Compound & Space group & System & Method & Remark & Result & measured \\
\hline
orthoferrite YFeO$_3$ & - & structure optimized with r2SCAN+U & r²SCAN+U with independent particles and HSE06's gap, at 589 nm & - & index of refraction (n) 2.25; birefringence magnitude 0.0545 & size of the birefringence 0.034 (single crystal, n_a - n_b, light along c, wavelengths 1100-1800 nm; later compensator data somewhat smaller, polarization rotation spectrum) \\
Mg3(BO3)2 & Pnnm & - & PBE+D3 & of the electrons alone, at long wavelengths & index of refraction (n) 1.70; birefringence magnitude 0.0224 & refractive index 1.6537 (orthorhombic, at 589 nm, middle principal value) \\
cubic cadmium indium sulfide & - & - & r2SCAN & of the electrons alone, at long wavelengths & index of refraction (n) 2.51 & refractive index 2.55 \\
Sr3Ga3TaSi2O14 & P321 & - & RPBE & of the electrons alone, at long wavelengths & index of refraction (n) 1.84; birefringence magnitude 0.0665 & - \\
zircon (ZrSiO$_4$) & - & - & PBE+D3 & of the electrons alone, at long wavelengths & index of refraction (n) 2.04; birefringence magnitude 0.0541 & refractive index 1.926 (zircon, at 589 nm, natural mineral), size of the birefringence 0.059 (zircon, at 589 nm) \\
rutile manganese(II) fluoride & P4$_2$/mnm & - & LDA & of the electrons alone, at long wavelengths & index of refraction (n) 1.86; birefringence magnitude 0.0697 & refractive index 1.4 (single crystal, at 6000 nm), size of the birefringence 0.029 (at 632 nm) \\
Zn2Te3O8 & C2/c & - & revPBE & it relaxed far from the starting structure; of the electrons alone, at long wavelengths & index of refraction (n) 1.92; birefringence magnitude 0.344 & - \\
2H-tin disulfide & - & r2SCAN+rVV10 optimized structure & r²SCAN+rVV10 with independent particles and G0W0's gap, at long wavelengths & - & index of refraction (n) 2.60; birefringence magnitude 0.119 & refractive index 2.85 (at 589 nm, middle principal value), size of the birefringence 0.69 (CdI2 type, single crystal, at 690 nm) \\